{"formula": "CdHgSTe", "sg": "R3m", "case": "at 0.5 GPa", "xc": "PBE", "cell volume per atom [Å³ per atom]": 31.1}
{"formula": "Ga4Se3Te3", "sg": "No. 8", "xc": "PBE+D3(BJ)", "cell volume per atom [Å³ per atom]": 24.5}
{"formula": "Nb4Ta3N7", "sg": "No. 12", "case": "under 3 GPa pressure", "xc": "LDA", "cell volume per atom [Å³ per atom]": 10.3}
{"formula": "In2AgAu2", "sg": "No. 156", "case": "under 4 GPa pressure", "xc": "PBE+D3(BJ)", "cell volume per atom [Å³ per atom]": 19.3}
{"formula": "HfTiO2S2", "sg": "Cmmm", "case": "at 12 GPa", "xc": "MACE-MPA-0 (machine-learned potential)", "cell volume per atom [Å³ per atom]": 14.5}
{"formula": "Ni8GeSi7", "sg": "No. 6", "xc": "r2SCAN", "cell volume per atom [Å³ per atom]": 12.1}
{"formula": "BiTl", "sg": "No. 221", "xc": "PET-MAD-S 1.6 (machine-learned potential)", "cell volume per atom [Å³ per atom]": 30.9}
{"formula": "CuAgMg", "sg": "No. 74", "case": "[010] axis strained uniaxially by +1%", "xc": "PBEsol", "cell volume per atom [Å³ per atom]": 16.4}
{"formula": "HfSiC2", "sg": "No. 160", "xc": "PBE", "cell volume per atom [Å³ per atom]": 13.4}
{"formula": "Na4TeO5", "sg": "P-1", "case": "+1.2% biaxial strain in the (001) plane", "xc": "PBEsol", "cell volume per atom [Å³ per atom]": 12.6, "experimental value": "unstrained Na4TeO5 (P-1): volume 11.88 Å³/atom (diffraction)"}
{"formula": "InGa2As3", "sg": "Imm2", "xc": "r2SCAN", "cell volume per atom [Å³ per atom]": 24.5}
{"formula": "Ge3C", "sg": "No. 10", "xc": "PBE", "cell volume per atom [Å³ per atom]": 18.3}